First-principles data

Calculations on beta-Sn3N4 (P63/m) with DFT (PBEsol) yield a formation energy from the elements of 0.19 eV atom⁻¹.
With DFT (PBEsol), we obtain for ordered Mg₀.₆Zn₀.₄O (C2/m) a formation energy from the elements of -2.21 eV atom⁻¹.
Calculations on RuNiSi₂ (P4/mmm) with DFT (PBE) (remark: doubtful: it includes the strain energy of another functional's geometry) yield a formation energy from the elements of -0.42 eV atom⁻¹.
With DFT (PBE), we obtain for diaspore (HAlO₂) (remark: doubtful: it includes the strain energy of another functional's geometry) a formation energy from the elements of -2.28 eV atom⁻¹. In the lab, it shows a formation enthalpy of -2.59 eV/atom (evaluated fit to measured solubilities and phase equilibria).
With DFT (PBEsol), we obtain for ordered Ta₀.₅Nb₁.₅PN (Pm) a formation energy from the elements of -1.09 eV atom⁻¹.
With SevenNet-l3i5+D3(BJ) (machine-learned potential), we obtain for CaSnO₃ (calcium tin oxide) (I4/mcm) a formation energy from the elements of -2.30 eV atom⁻¹.
Calculations on Ta2Nb2AsP3 (Pmm2) with LAK (remark: doubtful: it includes the strain energy of another functional's geometry) yield a formation energy from the elements of -0.89 eV atom⁻¹.
With MACE-MPA-0 (machine-learned potential), we obtain for anatase-type zirconium dioxide a formation energy from the elements of -3.51 eV atom⁻¹. As measured, ZrO2 (baddeleyite, P21/c) has a formation enthalpy of -258.2 kcal/mol.